Computed values

We ran GGA-PBEsol on Ti4Ni3 in P6/mmm and found that its density of states within about 0.2 eV of the Fermi energy is 0.990 states/eV per atom, its Hill-averaged shear modulus G_H is 84.93 GPa, its E_Hill is 218.3 GPa, its elastic stiffness c11 is 326.4 GPa, its elastic stiffness c12 is 102.5 GPa and its elastic stiffness c13 is 97.66 GPa.

When Nb₃MoAl₂B₂ in P3m1, no. 156 is calculated with GGA-PBEsol, the density of states within about 0.2 eV of the Fermi energy is 0.381 states/eV per atom, the Hill-averaged shear modulus G_H is 110.0 GPa, the E_Hill is 271.2 GPa, the elastic stiffness c11 is 299.9 GPa, the elastic stiffness c12 is 92.30 GPa and the elastic stiffness c13 is 117.5 GPa.

When ordered Hf₀.₅Zr₁.₅NiGeSi in Cm, no. 8 (at p = 10 GPa) is calculated with WC, the density of states within about 0.2 eV of the Fermi energy is 0.559 states/eV per atom.

We ran r²SCAN on Hf₂MnRh in P4/mmm, no. 123 and found that its density of states within about 0.2 eV of the Fermi energy is 0.255 states/eV per atom, its Hill-averaged shear modulus G_H is 85.80 GPa, its E_Hill is 223.6 GPa, its elastic stiffness c11 is 334.3 GPa, its elastic stiffness c12 is 121.7 GPa and its elastic stiffness c13 is 111.3 GPa.

We ran HSE12s on MgLa₃N in Pmmm, no. 47 (under biaxial strain of -1% in the (010) plane) and found that its density of states within about 0.2 eV of the Fermi energy is 0.867 states/eV per atom, its energy difference ΔE with respect to the unstrained lattice is 1.384 meV/atom and its mean in-plane stress σ_∥ (positive = tensile) is -0.751 GPa.

We ran optB88-vdW+SOC on NpPt in Cmcm, no. 63 (+3% biaxial strain parallel to (001), zero out-of-plane strain) and found that its density of states within about 0.2 eV of the Fermi energy is 2.835 states/eV per atom, its largest single-site spin moment (m_max) is 3.307 Bohr magnetons and its largest absolute orbital contribution to an atom's magnetic moment is 3.450 Bohr magnetons.

We ran r²SCAN on CaCo₂As₂ in I4/mmm, no. 139 and found that its density of states within about 0.2 eV of the Fermi energy is 0.437 states/eV per atom, its spin polarization near the Fermi level is 13.87 % and its largest single-site spin moment (m_max) is 0.869 Bohr magnetons. Measurements on it find an ordered moment of 0.37 μB (for Co, 10 K, saturation magnetisation).

We ran BEEF-vdW on Zr₂Ru₃IrSi₂Ge in Amm2, no. 38 and found that its density of states within about 0.2 eV of the Fermi energy is 0.542 states/eV per atom.

When Pd3Ag2 in P4/mmm (+2% biaxial strain in the (001) plane) is calculated with GGA-PBEsol (remark: doubtful), the density of states within about 0.2 eV of the Fermi energy is 0.866 states/eV per atom and the energy difference ΔE with respect to the unstrained lattice is 4.884 meV/atom.

When Hf₂TaPtSi₄ in Pmm2, no. 25 is calculated with GGA-PBEsol, the density of states within about 0.2 eV of the Fermi energy is 0.534 states/eV per atom.

When Y₂Cu₂Al in Cmmm, no. 65 is calculated with AM05, the density of states within about 0.2 eV of the Fermi energy is 0.748 states/eV per atom.

When Ce₃Co₂Zn₂ in C2/m, no. 12 is calculated with SOGGA, the density of states within about 0.2 eV of the Fermi energy is 1.634 states/eV per atom.